MgHgSe2 [R3m]
functional: GGA-PBEsol
ρ_calc: 5.771 g/cm3
average distance from each atom to its closest neighbor: 2.598 Å
a: 4.293 Å
c: 20.71 Å
avg. NN distance at the Hg site (4 neighbors): 2.651 Å

LaScAl2O6 [R3]
functional: GGA-PBEsol
ρ_calc: 5.348 g/cm3
average distance from each atom to its closest neighbor: 1.959 Å
a: 5.232 Å
c: 13.12 Å
avg. NN distance at the La site (6 neighbors): 2.492 Å

RuNiAl2 [P4/mmm]
functional: GGA-PBEsol
ρ_calc: 7.125 g/cm3
average distance from each atom to its closest neighbor: 2.530 Å
a: 4.070 Å
c: 3.007 Å
avg. NN distance at the Ni site (8 neighbors): 2.530 Å

cubic sodium selenoantimonate
functional: r²SCAN
ρ_calc: 3.996 g/cm3
average distance from each atom to its closest neighbor: 2.712 Å
a: 7.495 Å
mean first-shell distance at the Se site: 2.493 Å
expt.: a = 7.501 Å (diffraction)

Ga2AlN2Sb [P3m1]
functional: GGA-PBE
ρ_calc: 5.150 g/cm3
average distance from each atom to its closest neighbor: 2.088 Å
a: 3.161 Å
c: 11.78 Å
avg. NN distance at the N site (4 neighbors): 1.952 Å

L12 Pt3Ni, (001) biaxial strain, ε = +0.5%
functional: GGA-PBE
ρ_calc: 18.26 g/cm3
average distance from each atom to its closest neighbor: 2.741 Å
min. Ni–1NN distance: 2.741 Å
d_max from Ni to its first coordination shell: 2.756 Å
strain perpendicular to the (001) plane: -0.604 %

ordered Si0.5Sn0.5 [Fm-3m]
functional: r²SCAN
ρ_calc: 5.495 g/cm3
average distance from each atom to its closest neighbor: 2.810 Å
a: 5.619 Å
min. NN distance for Sn: 2.810 Å

YAgS2O8 [Amm2]
functional: LDA
ρ_calc: 4.491 g/cm3
average distance from each atom to its closest neighbor: 1.602 Å
a: 6.754 Å
lattice parameter b: 6.843 Å
c: 6.222 Å
avg. NN distance at the Ag site (2 neighbors): 2.242 Å

LaHg2 [P6/mmm]
functional: GGA-PBEsol
ρ_calc: 11.84 g/cm3
average distance from each atom to its closest neighbor: 3.045 Å
a: 4.988 Å
c: 3.517 Å
avg. NN distance at the Hg site (3 neighbors): 2.880 Å
expt.: a = 4.958, c = 3.64 Å (AlB2 type)

cubic rubidium magnesium fluoride
functional: GGA-PBEsol
ρ_calc: 4.133 g/cm3
average distance from each atom to its closest neighbor: 2.199 Å
a: 4.061 Å
avg. NN distance at the Mg site (6 neighbors): 2.031 Å

MgCo6Ga6 [P6/mmm]
functional: GGA-PBEsol
ρ_calc: 7.934 g/cm3
average distance from each atom to its closest neighbor: 2.463 Å
a: 4.923 Å
c: 7.939 Å
mean first-shell distance at the Ga site: 2.497 Å

ordered AlSb0.75P0.25 [P-43m]
functional: r²SCAN
ρ_calc: 3.874 g/cm3
average distance from each atom to its closest neighbor: 2.523 Å
a: 6.001 Å
avg. NN distance at the Al site (4 neighbors): 2.601 Å

LaRu2As2 [I4/mmm]
functional: GGA-PBE
ρ_calc: 8.487 g/cm3
average distance from each atom to its closest neighbor: 2.617 Å
a: 4.205 Å
c: 10.87 Å
avg. NN distance at the As site (4 neighbors): 2.442 Å
expt.: a = 4.183, c = 10.59 Å (polycrystal)

cubic Heusler Mn3Ga, +4.5% [110] uniaxial strain
functional: GGA-PBEsol
ρ_calc: 8.248 g/cm3
average distance from each atom to its closest neighbor: 2.463 Å
min. Mn–1NN distance: 2.462 Å
d_max from Mn to its first coordination shell: 2.513 Å
average Poisson strain: -1.253 %
expt.: unstrained Mn3Ga (tetragonal, I4/mmm): density = 7184 kg/m³, or 7.184 g/cm³ (300 K, from X-ray cell)

ordered Cd0.5Hg0.5MnS2 [P3m1]
functional: GGA-PBEsol
remark: not the ground state
ρ_calc: 4.962 g/cm3
average distance from each atom to its closest neighbor: 2.435 Å
a: 4.047 Å
c: 13.00 Å
avg. NN distance at the Mn site (4 neighbors): 2.417 Å

Pb2LaNbO6 [Pmm2]
functional: LDA
ρ_calc: 7.478 g/cm3
average distance from each atom to its closest neighbor: 2.067 Å
a: 3.932 Å
lattice parameter b: 7.871 Å
c: 5.325 Å
avg. NN distance at the La site (6 neighbors): 2.429 Å

ZnSnO2 [Pm]
functional: GGA-PBE
ρ_calc: 5.562 g/cm3
average distance from each atom to its closest neighbor: 2.082 Å
a: 4.941 Å
lattice parameter b: 3.504 Å
c: 11.18 Å
angle β between the conventional lattice vectors a and c: 91.24 °

Cr2AgTe4 [Fd-3m], (001) biaxial strain, ε = +0.5%
functional: GGA-PBEsol
ρ_calc: 6.667 g/cm3
average distance from each atom to its closest neighbor: 2.686 Å
min. Te–1NN distance: 2.686 Å
d_max from Te to its first coordination shell: 2.692 Å
strain perpendicular to the (001) plane: -0.656 %

Nb2Se5 [I4/mmm]
functional: r²SCAN
ρ_calc: 3.471 g/cm3
average distance from each atom to its closest neighbor: 2.445 Å
a: 6.812 Å
c: 11.97 Å
avg. NN distance at the Se site (2 neighbors): 2.464 Å

Ag9Sn5 [P3m1]
functional: GGA-PBEsol
ρ_calc: 9.216 g/cm3
average distance from each atom to its closest neighbor: 2.895 Å
a: 3.088 Å
c: 34.13 Å
mean first-shell distance at the Sn site: 3.063 Å

ZrHfCN [R3m]
functional: GGA-PBE
ρ_calc: 9.923 g/cm3
average distance from each atom to its closest neighbor: 2.300 Å
a: 3.269 Å
c: 16.05 Å
avg. NN distance at the Zr site (6 neighbors): 2.329 Å

Ba2CoMoO6 [Fm-3m], (001) biaxial strain, ε = -1%
functional: r²SCAN
remark: doubtful: the cells may differ in a second way, such as a distortion that only some of them made, so their differences needn't come from the stated change
ρ_calc: 6.617 g/cm3
average distance from each atom to its closest neighbor: 2.123 Å
min. Mo–1NN distance: 1.930 Å
d_max from Mo to its first coordination shell: 1.934 Å
strain perpendicular to the (001) plane: 2.913 %

LuGdTe2 [R-3m]
functional: GGA-PBEsol
ρ_calc: 8.812 g/cm3
average distance from each atom to its closest neighbor: 3.003 Å
a: 4.269 Å
c: 21.04 Å
avg. NN distance at the Gd site (6 neighbors): 3.071 Å

Zn4SeTe3 [P-4m2]
functional: GGA-PBEsol
ρ_calc: 5.665 g/cm3
average distance from each atom to its closest neighbor: 2.568 Å
a: 4.226 Å
c: 11.87 Å
avg. NN distance at the Zn site (4 neighbors): 2.583 Å